With revTPSS, we obtain for Mn3Al4 (space group I4/mmm) a formation energy of -0.20 eV per atom.

Calculations on Fe3NiP4 (space group Pm) with r2SCAN yield a mean linear thermal expansion at 300 K in the full quasi-harmonic approximation by r2SCAN of 10.4 10⁻⁶/K and a share of the positive part of the expansion at 300 K that modes with a negative Grüneisen parameter cancel, by r2SCAN of 2 %.

With r2SCAN, we obtain for β-NaFeO2-type LiGaS2 a density of 2.91 g/cm³, an energy above competing phases of -103 meV/atom and a cohesive energy of 3.77 eV/atom. Measurements on it find a density of 2.94 g/cm³ (calculated X-ray density).

Calculations on MgB4 (space group Pnma) with HSE06 yield a lattice thermal conductivity in its best direction at 300 K by the Boltzmann equation in HSE06 of 17.83 W/(m K) and a rise in the lattice thermal conductivity in HSE06 at 300 K with one isotope of each element of 8.88 %.

With DD-r2SCANH with spin-orbit coupling, we obtain for alpha-NbO2 (space group I4_1/a) an excess of the least direct gap over the band gap by DD-r2SCANH of 0.10 eV.

With r2SCAN+rVV10, we obtain for Cu2ZnSiTe3S (space group P1) a density of 5.54 g/cm³, an energy above competing phases of 42 meV/atom and a cohesive energy of 3.46 eV/atom.

Calculations on the (010) surface of Y3AgN (space group Imma) with r2SCAN yield a surface energy of 1.17 J/m².

Calculations on fluorite-type CoSi2 (space group Fm-3m) with PBEsol yield a density of 5.10 g/cm³, an energy above competing phases of -93 meV/atom and a states at Fermi level of 0.33 per eV per atom. In the lab, it shows a density of 4.9 g/cm³ (cubic, 298 K).

Calculations on BaSrPb2O6 (space group Pmc2_1) with r2SCAN yield a lattice thermal conductivity in its best direction at 300 K by the Boltzmann equation in r2SCAN of 2.27 W/(m K).

With Boltzmann equation in the hybrid HSE06, we obtain for Mn(SeO3)2 (space group P2_1/c) a share of the lattice thermal conductivity that is tunnelling between modes at 300 K by the Boltzmann equation in HSE06 of 2.17 % and a mean width of the phonons, as a share of their frequency, at 300 K by the Boltzmann equation in HSE06 of 1.16 %.

With r2SCAN, we obtain for the (1 0 0) facet of SrCu3Si2 (space group C2/m) a surface energy of 1.15 J/m².

With r2SCAN+rVV10, we obtain for the (0 0 1) facet of CaLa2Sb2 (space group I4/mmm) a surface energy of 0.80 J/m².

Calculations on filled skutterudite NdFe4Sb12 with r2SCAN (remark: 4f moments left out) yield a magnetic moment of 0.00 μB per atom.

With PBE0, we obtain for ScAlCO (space group R-3m) a volume of 11.5 Å³ per atom. Measurements on it find a volume of 11.55 Å³/atom (293 K, diffraction).

With r2SCAN, we obtain for Ti3Se (space group Cmcm) a bulk modulus of 136 GPa.

Calculations on Hf6Co16Ge7 (space group Fm-3m) (double counting: fixed, bands: r2scan, kelvin: 600) with r2SCAN+DMFT at 600 K with a fixed double counting yield a resistivity's change with a tenth of the assumed scattering rate of 72 %.

Calculations on TiMnFe4 (space group F-43m) with PBEsol yield a mean spin polarisation of a current that phonons alone scatter of -13 %, a largest spin polarisation along any direction of a current that phonons alone scatter of 13 %, a size of the mean spin polarisation of a current that phonons alone scatter of 13 % and a phonon-limited resistivity at 300 K along the best direction of 22.34 μΩ cm.

With HSE06, we obtain for orthorhombic NdGaO3 a lattice thermal conductivity in its best direction at 300 K by the Boltzmann equation in HSE06 of 6.89 W/(m K).

With r2SCAN+rVV10, we obtain for GaPbSb (space group I4mm) a volume of 26.0 Å³ per atom.

Calculations on Mg3Ag7Ga2 (space group I4/mmm) with r2SCAN yield a volume of 17.3 Å³ per atom.

With r2SCAN+D4, we obtain for HgAs2 (space group P-3m1) a density of 7.09 g/cm³ and an energy above competing phases of 24 meV/atom.

With r2SCAN's bands with HSE06's correction to the gap (with spin-orbit coupling), we obtain for Zn5Se4S (space group I-4) (temperature: 900, carriers: holes, doping: 19) a calculated band gap with spin-orbit coupling of 2.40 eV. When ZnS0.2Se0.8 (P63mc) is measured, the band gap is 2.84 eV (nanostructure, UV-vis absorption edge).

Calculations on Sm6BiO12 (space group R-3) with r2SCAN+rVV10 yield a formation energy of -3.22 eV per atom.

Calculations on BaAu2SiS4 (space group I222) with HSE06 yield a volume of 25.1 Å³ per atom.